ZnHg₂TeSSe (space group P2₁, #4) by Stillinger-Weber (force field) -> mean atomic volume 27 A^3/atom
YNi₃Mn₂ (space group P6/mmm, #191) by r2SCAN -> mean atomic volume 15 A^3/atom
ordered VSe₁.₅Te₀.₅ (space group P6̄m2, #187) by HSE06+D3(BJ) -> mean atomic volume 20 A^3/atom
La₂Se₃ (lanthanum sesquiselenide) (space group C2/m, #12) by PET-OMAD-S (machine-learned potential) -> mean atomic volume 34 A^3/atom
MoVSe₂Te₂ (space group P3m1, #156) by rVV10 -> mean atomic volume 24 A^3/atom
La4SnSe3 (space group I4/mmm), +1.6% uniaxial strain along [100] by HSE06 -> mean atomic volume 30 A^3/atom
SnB2TiSe6 (space group R-3) by SevenNet-l3i5 (machine-learned potential) -> mean atomic volume 24 A^3/atom
HfFeIrAl (space group F4̄3m, #216) by revTPSS -> mean atomic volume 14 A^3/atom
BeHgGeTe₄ (space group I4̄, #82) by PET-MAD-S 1.6 (machine-learned potential) -> mean atomic volume 31 A^3/atom
RbNaTiO₃ (space group Cmcm, #63) by HSE06 -> mean atomic volume 15 A^3/atom
Tl₂H₂I₃Br (space group Fmm2, #42) by r2SCAN -> mean atomic volume 33 A^3/atom
MgYAg2 (space group P4/mmm) by HSEsol -> mean atomic volume 21 A^3/atom
InAl₂GaBAs₅ (space group Cm, #8), +1% biaxial strain in the (001) plane by PBEsol -> mean atomic volume 22 A^3/atom
orthorhombic OsB2 (space group Pmmn), -2% biaxial strain in the (001) plane by TPSS -> mean atomic volume 9 A^3/atom [measured: unstrained OsB2 (Pmmn): volume 9.18 Å³/atom (diffraction)]
Ga₃B₂P₃Sb₂ (space group R3m, #160), -0.5% biaxial strain in the (0001) plane by r2SCAN -> mean atomic volume 19 A^3/atom
Hg3ZnS2Se2 (space group Cmm2) by LDA -> mean atomic volume 25 A^3/atom